How well do first-principles methods describe C14H8Br2 (C2/c)?

Volume
- calculated, r2SCAN+rVV10: 10.96 Å³/atom
- lab: 11.50 Å³/atom (223 K, diffraction)